Computed values

[PET-OMat-S (machine-learned potential)] wurtzite gallium nitride (P6_3mc), -1% uniaxial strain along [0001]: mean atomic volume = 11.7 Å³/atom; vs measured: unstrained GaN (P63mc): volume 11.52 Å³/atom (diffraction)
[PET-OMAD-S (machine-learned potential)] GaSbBP3 (P3m1): mean atomic volume = 19.2 Å³/atom
[PBE] V2TlS2 (I4/mmm): mean atomic volume = 19.5 Å³/atom
[SCAN] beta-W-type Nb3In: mean atomic volume = 18.5 Å³/atom; vs measured: volume 18.64 Å³/atom (diffraction)
[RPBE] germanium carbide (R-3m), +1.2% uniaxial strain along [0001]: mean atomic volume = 13.0 Å³/atom
[PBE] bcc niobium, at 6 GPa: mean atomic volume = 17.5 Å³/atom; vs measured: Nb (Im-3m) at ambient pressure: volume 18.56 Å³/atom (diffraction)
[PBEsol] MgBe7 (P-6m2): mean atomic volume = 9.6 Å³/atom
[PET-OMAD-S (machine-learned potential)] AlBP2 (P-4m2), at 5 GPa: mean atomic volume = 15.0 Å³/atom
[r2SCAN] rock-salt NaCl (Fm-3m): mean atomic volume = 21.9 Å³/atom; vs measured: volume 22.43 Å³/atom (298 K, diffraction)
[GFN1-xTB (tight binding)] In4P3Bi (I-42m): mean atomic volume = 29.9 Å³/atom
[LDA] α-beryllium sulfate: mean atomic volume = 11.2 Å³/atom; vs measured: volume 11.59 Å³/atom (diffraction)
[LDA] BeZnS2 (P3m1), -2% uniaxial strain along [0001]: mean atomic volume = 16.0 Å³/atom
[PBEsol] rock-salt SrS (Fm-3m): mean atomic volume = 26.6 Å³/atom; vs measured: volume 27.27 Å³/atom (diffraction)
[r²SCAN+SOC] antifluorite lithium selenide, at 4 GPa: mean atomic volume = 16.3 Å³/atom; vs measured: Li2Se (Fm-3m) at ambient pressure: volume 18.05 Å³/atom (diffraction)
[PBEsol] fcc niobium dihydride, +1.2% uniaxial strain along [001]: mean atomic volume = 7.7 Å³/atom; vs measured: unstrained NbH2 (Fm-3m): volume 7.92 Å³/atom (diffraction)
[r2SCAN] ScAuGe (P6_3mc): mean atomic volume = 18.7 Å³/atom; vs measured: volume 18.34 Å³/atom (diffraction)